La3CmW6O24 in P1 was studied in r2SCAN, where its shear modulus of elasticity equals 31 GPa and its Young's modulus equals 80 GPa.
Within r2SCAN+rVV10, TaTe4S2 in P1 is found to have a formation enthalpy of -0.50 eV per atom.
Within HSE06, BeCu₂HfTe₄ in I4̄ (spin polarisation off) is found to have a calculated smallest valence-to-conduction band separation at the same k-point of 2.09 eV and a volumetric mass density of 6.27 g/cm^3.
C₈CuHf₄Ta₃ in R3̄m (spin polarisation off) was studied in r2SCAN, where its volumetric mass density equals 12.56 g/cm^3, its cohesive energy per atom equals 7.71 eV per atom and its total DOS at the Fermi energy equals 0.389 per eV per atom.
Within r2SCAN, RhSeSi in P2₁/c is found to have a volumetric mass density of 6.77 g/cm^3, a ΔE vs. competing phases of 28 meV/atom and a cohesive energy per atom of 4.87 eV per atom.
Within rev-vdW-DF2, As₁₅F₈₀N in P6̄m2 is found to have a calculated energy band gap of 3.65 eV.
NaLiSn2N2 in Cm was studied in r2SCAN+rVV10, where its formation enthalpy equals -0.26 eV per atom.
ScSiTe in P3̄m1 was studied in r2SCAN+rVV10, where its volumetric mass density equals 4.59 g/cm^3, its ΔE vs. competing phases equals 230 meV/atom, its cohesive energy per atom equals 4.61 eV per atom and its total DOS at the Fermi energy equals 0.22 per eV per atom.
B₄LuNi in I4/mmm was studied in r2SCAN, where its magnetic moment per atom equals 0.00 μB/atom.
Within r2SCAN+rVV10, ReSSe in P1̄ is found to have a B0 of 56 GPa.
In₅LiS₄Se₄ in F4̄3m was studied in r2SCAN+rVV10, harmonic, where its lowest optical phonon frequency ω_opt(Γ) in r2SCAN (< 0 if imaginary) equals 37 cm-1, its maximum Γ-point phonon frequency ω_max (r²SCAN, no non-analytic term correction) equals 399 cm-1, its r2SCAN frequency of the softest cell-doubling mode (imaginary shown as negative) equals 32 cm-1, its phonon ω_min (r2SCAN, negative if imaginary, else 0) equals 0 cm-1, its maximum phonon frequency (r2SCAN) equals 409 cm-1 and its average phonon frequency (r2SCAN) equals 175 cm-1.
Th3N4 in R-3m was studied in r2SCAN, where its average volume per atom equals 17.0 Å³/atom. As measured, Th3N4 (R-3m) has a volume of 16.94 Å³/atom (diffraction).
Ge₄Na₂Ni₃ in P3̄m1 was studied in r2SCAN+rVV10, where its average volume per atom equals 18.2 Å³/atom.
AlCrO₆V₂ in Ibca was studied in HSE06, where its average volume per atom equals 9.8 Å³/atom.
Within LDA, Yb2Pd6Si in R-3m is found to have a shear modulus of elasticity of 38 GPa and a Young's modulus of 104 GPa.
CoGa₂Mg in P2₁/c was studied in r2SCAN, where its formation enthalpy equals -0.22 eV per atom.
Within r2SCAN, Be₁₀Co₃Cu₅Ga₂O₁₀ in P3m1 is found to have an average volume per atom of 8.8 Å³/atom.
Within r2SCAN+rVV10, FO₄STl in C2/c is found to have a formation enthalpy of -1.42 eV per atom.
Fe₂O₆Sr₃ in Cc was studied in r2SCAN+U, where its formation enthalpy equals -2.50 eV per atom. Experimentally, Fe2O6Sr3 (I4/mmm) has a formation enthalpy of -684.6 kcal/mol (298 K).
Within r2SCAN, O₁₃Sn₃Ta₂Zn₂ in P1̄ is found to have a volumetric mass density of 7.47 g/cm^3, a ΔE vs. competing phases of 54 meV/atom and a cohesive energy per atom of 5.49 eV per atom.
Al₈Au₃Ga in R3m was studied in r2SCAN, where its formation enthalpy equals -0.30 eV per atom.
Ca₆KO₈ in P2₁/c was studied in r2SCAN+U, where its calculated energy band gap equals 0.00 eV.
The (130) face of O₅Sb₂Si in Cmc2₁ was studied in r2SCAN, where its surface energy per unit area equals 0.06 J m⁻².
Ga₅IrO₁₅Si₃ in P2₁/m was studied in HSE06, where its average volume per atom equals 11.5 Å³/atom.